Computed values

formula; space group; case; method; remark; electron affinity [eV]; expt.
ScAlN2; P4/mmm; (110) surface, 8.7 Å film; PBE; -; 2.25; -
CuTe2Cl; P2_1/c; free-standing 2D crystal, thickness of 2 layers; PBE+D3(BJ); -; 4.43; -
Ga6Te2Se3S; -; free-standing 2D crystal; HSE06; doubtful: the run may have ended in a false, metastable or unconverged electronic or spin state; 3.68; -
γ-InSe; -; free-standing 2D crystal, thickness of 3 layers; HSE06@PBE; -; 4.50; InSe (layered, R3m): electron affinity = 4.45 eV (few layers)
columbite TiO2; -; (001) surface, t_film = 4.9 Å; LDA; -; 4.83; TiO2 (phase not stated): electron affinity = 4 eV
gamma-CuCl; -; (110) surface, t_film = 9.4 Å; PBE; -; 3.57; -
zinc-blende TiC; F-43m; (110) surface, 6.7 Å film; PBE; -; 3.40; -
ZrS2; -; sheet, under +1% of biaxial strain in its plane; revPBE; -; 5.21; -
ZrSn2S3Se3; Cm; sheet, 1 layer; PBE0@PBE; doubtful; 4.86; -
WRuO4; P-421m; (001) surface, 17.0 Å film; r2SCAN; -; 5.46; -
Ge4SSeTe2; Cm; (010) surface, 8.0 Å film; PBE; -; 3.97; -
hexagonal Gd2O3; -; (0001) surface, t_film = 17.5 Å; HSE06; -; 1.69; Gd2O3 (Ia-3): electron affinity = 2.5 eV